Calculated properties

- Cu2Sb2Se5 (space group C2/m), sheet, 2 layers: vdW-DF2 cleavage energy 0.27 J/m2
- V5Al2 (space group C2/m), (100) slab, film thickness 13.7 Å: DFT-PBEsol work function 4.01 eV
- FeIrB (space group Fdd2), (100) slab, film thickness 8.4 Å: DFT-HSE06 work function 4.88 eV
- Li2PtH6 (space group Fm-3m), Cr substituting for Pt, 1 in 8: DFT-r2SCAN lattice constant a 6.691 Å, mean distance from the doped site to its 6 nearest neighbours 1.675 Å, change in volume per atom 0.008 %
- barium nickel trioxide (space group P63mc): M06-SX computed widest gap near the Fermi level 3.633 eV, computed gap between filled and empty levels 3.633 eV
- Ca2CoTeO6 (space group P21/c), neutral Ca antisite on the Co site, calculated in a cell of 40 atoms: DFT-r2SCAN (remark: doubtful: the cell isn't fully relaxed) net spin moment of the cell 9 μB, largest spin moment on one atom 2.639 μB
- NaLiMnI2Br2 (space group C2): DFT (LDA) net moment 0.71 μB/atom
- BaZn3Ga (space group I4mm), (100) surface, 6.7 Å film: DFT-PBEsol work function 3.29 eV
- barium cobaltate (space group Cmcm), (100) slab, film thickness 8.5 Å: DFT-r2SCAN mean distance to the nearest neighbour 1.999 Å, distance between the film's outermost nuclei 8.290 Å, shortest distance between two atoms 1.799 Å
- KVCl6 (space group F-43m), (110) slab, film thickness 10.2 Å: HISS computed band gap 2.51 eV
- MgRuNi2C (space group P4/mmm), substitutional Co on the Ru site, 1 in every 6 substituted: DFT-HSE06 (remark: doubtful: the average over energy may be far from the value at the Fermi level itself, and can even change the other way) density of states within about 0.4 eV of the Fermi level 0.159 states/eV per atom
- MgBi2O6 (space group P42/mnm), Pb substituting for Bi, 6.25% Pb: B1WC (remark: doubtful) net spin moment of the cell 0.996 μB
- VAl5 (space group P6322), (10-10) slab, film thickness 4.2 Å: DFT-PBEsol density of states within about 0.2 eV of the Fermi level 0.635 states/eV per atom, largest spin moment on one atom 1.858 μB
- TiIrGe (space group P-6m2): DFT-PBEsol (remark: without LO-TO splitting) top optical phonon 265 cm-1
- ordered AgGaS1.5Te0.5 (space group C2), substitutional As on the S site (site 1 of 2), 1 in every 12 substituted: DFT-HSE06 (remark: doubtful) computed widest gap near the Fermi level 0.875 eV, net spin moment of the cell 1 μB
- europium dihydride (space group Pnma): PET-OMat-S (machine-learned potential) volume 13.5 Å³/atom; vs observed: volume = 14.20 Å³/atom (diffraction)